Simulation summary

Within HSEsol, VCo3Ga2 in P4/mmm is found to have a lowest optical phonon frequency at Γ (imaginary shown as negative) of 110.0 1/cm.
the cobalt silicide Co3Si in Pm-3m, cubic (+1.5% (111) biaxial strain, out-of-plane dimension fixed) was studied in GGA-PBEsol, where its lowest optical phonon frequency at Γ (imaginary shown as negative) equals 180.5 1/cm.
Y2SeH4 in R-3m (on the lattice of Y2SH4) was studied in MACE-MPA-0 (machine-learned potential), where its lowest optical phonon frequency at Γ (imaginary shown as negative) equals 115.0 1/cm.
Hg2Cd4SeTe5 in P3m1, trigonal was studied in Stillinger-Weber (force field), where its lowest optical phonon frequency at Γ (imaginary shown as negative) equals 22.21 1/cm.
Within rev-vdW-DF2, Hf2TaSe4Te2 in C2/m, monoclinic is found to have a lowest optical phonon frequency at Γ (imaginary shown as negative) of 52.60 1/cm.
Within r²SCAN, the scandium aluminum nitride ScAlN2 in P-4m2, tetragonal (under 6 GPa) is found to have a lowest optical phonon frequency at Γ (imaginary shown as negative) of 279.1 1/cm, a lattice thermal conductivity at 300 K, averaged over x, y and z of 97.20 W/m-K, a lattice thermal conductivity κ_⊥ (normal to c) at 300 K of 114.8 W/m-K, a lattice contribution to the c-axis thermal conductivity at 300 K of 62.09 W/m-K and an average κ_L at 300 K (isotopically pure) of 97.28 W/m-K.
intermetallic PtNiCuAl3 in P4mm, tetragonal was studied in MACE-MPA-0 (machine-learned potential), where its lowest optical phonon frequency at Γ (imaginary shown as negative) equals 74.18 1/cm.
Within HSE06+D3(BJ), AgZnCl3 in Cmc21 is found to have a lowest optical phonon frequency at Γ (imaginary shown as negative) of 17.60 1/cm.
Ge5C in P2_1, monoclinic (ε_[010] = +4.5%, uniaxial) was studied in PET-MAD-S 1.6 (machine-learned potential), where its lowest optical phonon frequency at Γ (imaginary shown as negative) equals 57.90 1/cm.
Within GGA-PBEsol, high-pressure delta-V2O5 ([001]–[010] shear strain: +1.5%) is found to have a lowest optical phonon frequency at Γ (imaginary shown as negative) of 113.0 1/cm, a mean electronic dielectric constant ε_∞ of 9.130 and a direction-averaged n(0) of 3.022. Experiment gives unstrained V2O5 (Pmmn) an electronic permittivity of 4 and a refractive index of 2.42.
Mo2CoB2 in Immm was studied in PET-OMAD-S (machine-learned potential), where its lowest optical phonon frequency at Γ (imaginary shown as negative) equals 209.2 1/cm.
Within GGA-PBEsol, the gold aluminum phosphide AuAl3P4 in P3m1, trigonal is found to have a lowest optical phonon frequency at Γ (imaginary shown as negative) of 48.28 1/cm.
Within r²SCAN, TeO2 in Fdd2, orthorhombic ((001) plane strained biaxially by +3%) is found to have a lowest optical phonon frequency at Γ (imaginary shown as negative) of 123.4 1/cm, a mean electronic dielectric constant ε_∞ of 4.418 and a direction-averaged n(0) of 2.102. As measured, unstrained TeO2 (alpha, tetragonal paratellurite, P41212) has an electronic permittivity of 5.38 (single crystal, along c, 300 K, FT-IR reflectance). As measured, unstrained TeO2 (paratellurite, P41212) has a refractive index of 2.41 (single crystal).
Within HSE06+D3(BJ), CuSiO3 in Pmma, orthorhombic (remark: not the ground state) is found to have a lowest optical phonon frequency at Γ (imaginary shown as negative) of 48.15 1/cm.
the hafnium tantalum oxide HfTaO4 in I4_1md, tetragonal was studied in r²SCAN, where its lowest optical phonon frequency at Γ (imaginary shown as negative) equals -56.97 1/cm.
Within SevenNet-l3i5 (machine-learned potential), NaCuSe in P-6m2 is found to have a lowest optical phonon frequency at Γ (imaginary shown as negative) of 69.43 1/cm.